DFT results

| formula | space group | case | theory | remark | result | lab value |
|---|---|---|---|---|---|---|
| monoclinic PtGaF₆ | C2/m, No. 12 | - | r2SCAN | doubtful: it includes the strain energy of another functional's geometry | E_form -1.97 eV/atom | - |
| Mg3NbIr4 | P4/mmm | - | BEEF-vdW | - | E_form -0.52 eV/atom | - |
| trigonal Na₂H₆PtO₆ | P3̄, No. 147 | - | HSE06+D3 | - | atomic volume 8.8 Å³ per atom | volume 9.33 Å³/atom (diffraction) |
| SiS | Cmc21 | - | r2SCAN+D3(BJ) | - | lowest ω_opt(Γ) (< 0 if imaginary) 37.33 1/cm | - |
| rhombohedral CdSe (cadmium(II) selenide) | R3m, No. 160 | -3% uniaxial strain along [1-100], other dimensions held | r2SCAN | without LO-TO splitting | maximum zone-center phonon frequency (no LO-TO splitting) 206 1/cm | - |
| orthorhombic MgYNO | Pmc2₁, No. 26 | - | HSE06 | - | calculated direct gap Eg,dir 2.609 eV | - |
| cubic CsK₃AuCl₃ | Pm3̄m, No. 221 | - | LDA | doubtful | directional harmonic mean hole mass ⟨1/mh*⟩⁻¹ 4.355 m_e | - |
| tetragonal CdCuZn₂ | P4/mmm, No. 123 | - | LDA | - | near-Fermi-level density of states (DOS, window half-width ≈ 0.2 eV) 0.224 states/eV per atom | - |
| 2H delafossite copper(I) aluminate | - | -1.5% uniaxial strain along [1-100] | r2SCAN | - | atomic volume 9.8 Å³ per atom | unstrained CuAlO2 (P63/mmc): volume 9.99 Å³/atom (diffraction) |
| tetragonal InRh₂Si | P4/mmm, No. 123 | - | MACE-MPA-0 (machine-learned potential) | - | K0 165 GPa | - |
| rhombohedral PdCu₂Sn₄ | R3̄m, No. 166 | - | r2SCAN | - | E_form -0.10 eV/atom | - |
| cubic BeO₂ (beryllium peroxide) | Pa3̄, No. 205 | +2% biaxial strain in the (001) plane | r2SCAN | - | calculated band gap 4.76 eV | - |
| orthorhombic Mg₅S₃SeTe | Imm2, No. 44 | - | HSE06 | - | calculated direct gap Eg,dir 2.817 eV | - |
| tetragonal AgSn₃ | P4/mmm, No. 123 | - | PBEsol | doubtful | ⟨vF⟩ 10.19 10⁵ m/s; elastic tensor component C11 86.59 GPa; elastic tensor component C12 45.48 GPa; elastic tensor component C33 56.27 GPa; elastic tensor component C44 10.67 GPa; bare in-plane plasma frequency ωp,ab 8.728 eV | - |
| MgS | P42/mnm | - | GW (G0W0@r2SCAN) | - | calculated band gap 5.40 eV | - |
| orthorhombic LiRhF₄ | Cmmm, No. 65 | +2.4% uniaxial strain along [010] | SG4 | - | strain energy -0.177 meV atom⁻¹; uniaxial stress (+ tensile, − compressive) 0.510 GPa | - |
| rhombohedral aluminium carbide | - | +1.8% shear strain between [0001] and [11-20] | HSE06 | without LO-TO splitting | maximum zone-center phonon frequency (no LO-TO splitting) 890 1/cm | unstrained Al4C3 (R-3m): highest zone-centre phonon 864.4 cm⁻¹ (powder, Raman) |
| Ti2Bi | I4/mmm | - | PBEsol | - | calculated band gap 0.00 eV | - |
| PbTiO3 | P21/m | - | LDA | doubtful: it includes the strain energy of another functional's geometry | E_form -2.56 eV/atom | PbTiO3 (P4mm): formation enthalpy -1194 kJ/mol (298 K, Kubaschewski's thermochemical tables) |
| CaPdAl6 | P4/mmm | - | HSE06 | - | K0 80 GPa | - |
| hexagonal LuCuGa | P6₃/mmc, No. 194 | - | r2SCAN+SOC | - | E_form -0.55 eV/atom | - |
| ScTiO | P4/nmm | - | HSE06 | without LO-TO splitting | maximum zone-center phonon frequency (no LO-TO splitting) 430 1/cm | - |
| rhombohedral Ga₂Al₃PSb₄ | R3m, No. 160 | +4.5% shear strain between [0001] and [11-20] | MACE-MPA-0 (machine-learned potential) | - | strain energy 4.104 meV atom⁻¹; τ_shear 1.052 GPa | - |
| tetragonal Ti₂SiAsTe₂ | P4̄m2, No. 115 | - | rVV10 | - | elastic tensor component C33 48.24 GPa; elastic tensor component C44 16.07 GPa; νH 0.244 | - |
| rhombohedral BaSrPdGa | R3m, No. 160 | at 2 GPa | PET-OMAD-S (machine-learned potential) | without LO-TO splitting | maximum zone-center phonon frequency (no LO-TO splitting) 198 1/cm | - |
| orthorhombic Mo (molybdenum) | Cccm, No. 66 | - | PET-OMat-S (machine-learned potential) | - | atomic volume 16.1 Å³ per atom | Mo (Im-3m): volume 15.58 Å³/atom (diffraction) |
| NbIr | P4/mmm | -1.5% uniaxial strain along [100], other dimensions held | HSE06 | - | near-Fermi-level density of states (DOS, window half-width ≈ 0.2 eV) 0.657 states/eV per atom; ⟨vF⟩ 7.480 10⁵ m/s | - |
| monoclinic WV₂S₂Se₄ | Cm, No. 8 | on the lattice of WMo2S2Se4 | MS0 | - | near-Fermi-level density of states (DOS, window half-width ≈ 0.2 eV) 0.174 states/eV per atom; electron spin polarization in an energy window around EF -10.96 %; highest spin magnetic moment among all atomic sites 1.200 μB | - |
| Mg2Cd3S3Se2 | R3m | -1.5% biaxial strain in the (0001) plane | PET-MAD-S 1.6+D3(BJ) (machine-learned potential) | - | atomic volume 24.8 Å³ per atom | - |
| cubic LiTaIrGa | F4̄3m, No. 216 | - | HSE06 | doubtful: it includes the strain energy of another functional's geometry | E_form -0.74 eV/atom | - |
| tetragonal IrPd₃Zn₄ | P4/mmm, No. 123 | - | MACE-MPA-0 (machine-learned potential) | - | G_VRH 42.19 GPa; Hill-averaged Young's modulus 115.2 GPa; elastic tensor component C11 179.9 GPa; elastic tensor component C12 123.3 GPa; elastic tensor component C13 136.3 GPa; elastic tensor component C33 146.6 GPa | - |
| orthorhombic Ga₂AlN₂P | Imm2, No. 44 | - | PBEsol | - | G_VRH 78.66 GPa; Hill-averaged Young's modulus 198.8 GPa; νH 0.264; hardness (Vickers, empirical estimate) 11.88 GPa; polycrystalline longitudinal elastic wave velocity vl 7.333 km/s; shear sound speed (polycrystalline) 4.153 km/s | - |